PBE+rVV10L run on NbWV2Ge8 in Pmmm finished: DOS within ~0.4 eV of E_F = 0.394 states/eV per atom
r2SCAN meta-GGA run on B3 Ca1 Cr1 O7 in Cmme finished: net spin moment = 0.25 μ_B/atom
rev-vdW-DF2 run on 1T-PdTe2 finished: DOS within ~0.2 eV of E_F = 0.509 states/eV per atom, ħω_p (directional average) = 5.559 eV, ab-plane unscreened plasma frequency = 5.725 eV, free-carrier plasma energy in the c direction = 5.211 eV, direction-averaged ρλ = 13.14 10⁻¹⁶ Ω m², basal-plane resistivity scaling figure of merit (ρ_0λ) = 12.53 10⁻¹⁶ Ω m² [measured: plasma energy 4.5 eV (roughly, in the basal plane, at a low temperature, from the optical conductivity's spectral weight, on a single crystal), plasma energy 4.5 eV (in the basal plane, 10 K, infrared reflectivity)]
PET-MAD-S 1.6 (machine-learned potential) run on Os2InZn4Ga in R-3m finished: ΔE_f = 0.34 eV atom⁻¹
PET-OMat-S (machine-learned potential) run on ordered Mg0.5Hg1.5GeSe4 in C2, -0.8% biaxial strain parallel to (001) finished: total energy per atom referenced to zero strain = 0.705 meV per atom, mean in-plane normal stress in the tension-positive convention = -0.516 GPa
PBE+U run on BaFeVF7 in C2 finished: unit-cell parameter a = 11.07 Å, length of lattice vector b = 10.12 Å, unit-cell parameter c = 5.759 Å, conventional unit cell angle β = 118.0 deg
rev-vdW-DF2 run on Pb1 Sb2 Si1 in R3m, at 4 gigapascals (remark: doubtful: the k-mesh, or the interpolation on it, may be too coarse) finished: DOS within ~0.2 eV of E_F = 0.404 states/eV per atom
GGA-PBEsol run on hafnium molybdenum nitride (Hf2Mo2N3) in R3m finished: ρ = 11.70 g/cm3, average nearest-neighbour interatomic distance = 2.162 Å, unit-cell parameter a = 3.065 Å, unit-cell parameter c = 30.93 Å, Mo-site bond length averaged over the 6 nearest neighbours = 2.180 Å
r2SCAN+rVV10 run on Bi1 Ga1 Ge2 Te5 in P3m1, +3% strain applied along the [1-100] axis finished: unit-cell parameter a = 4.240 Å, unit-cell parameter c = 17.45 Å, ρ = 6.644 g/cm3
WC run on Ge1 Pd3 Pt3 Si2 in P-6 finished: DOS within ~0.2 eV of E_F = 0.185 states/eV per atom
DFT-LDA run on WVS3Se in P3m1 finished: DOS within ~0.4 eV of E_F = 0.352 states/eV per atom, spin polarization near the Fermi level = -8.51 %, maximum site-projected spin moment = 0.690 μB
GGA-PBE run on Sr2BiNbO6 in P4/mmm finished: unit-cell parameter a = 4.278 Å, unit-cell parameter c = 8.509 Å, ρ = 6.112 g/cm3, average nearest-neighbour interatomic distance = 2.244 Å
GGA-PBEsol run on rock-salt VN in Fm-3m finished: DOS within ~0.2 eV of E_F = 0.826 states/eV per atom, average Fermi velocity = 4.515 10⁵ m/s
GGA-PBEsol run on Ruddlesden–Popper Sr3Ti2O7 in I4/mmm finished: unit-cell parameter a = 3.890 Å, unit-cell parameter c = 20.25 Å, ρ = 5.099 g/cm3, average nearest-neighbour interatomic distance = 2.103 Å [measured: a = 3.898, c = 20.341 Å (powder, 300 K, X-ray diffraction)]
WC run on tantalum germanide (TaGe) in P63/mmc finished: DOS within ~0.2 eV of E_F = 0.900 states/eV per atom, average Fermi velocity = 3.766 10⁵ m/s
GGA-PBEsol run on BAs, sheet finished: ionization energy = 4.96 eV
rev-vdW-DF2 run on manganese tin nitride (MnSnN2) in P3m1, -1.5% biaxial strain parallel to (0001) finished: V/N = 14.3 A^3/atom
DFT-LDA run on Hf1 O4 Si1 in Cmmm finished: V/N = 9.9 A^3/atom [measured: Hf1 O4 Si1 (I41/amd): volume 10.73 Å³/atom (diffraction)]
GGA-PBE run on FeB-type YPt finished: V/N = 22.2 A^3/atom
GGA-PBEsol run on lead silicide (Pb3Si7) in R3m finished: ΔE_f = 0.37 eV atom⁻¹
GGA-PBEsol run on Ge1 Pb1 Sn4 Te6 in C2/m finished: calculated electronic band gap = 0.15 eV
GGA-PBEsol run on ordered Ta3Ge0.5Si0.5 in Pm-3, -0.5% biaxial strain parallel to (110) finished: calculated electronic band gap = 0.00 eV
GGA-PBE run on Au1 O6 P1 Sn2 in Pmm2 finished: ρ = 6.646 g/cm3, average nearest-neighbour interatomic distance = 1.912 Å, P-site bond length averaged over the 4 nearest neighbours = 1.882 Å
mBJ run on lanthanum yttrium indium oxide (LaYIn2O6) in P3m1, at 3 gigapascals finished: average electron effective mass = 0.48 mₑ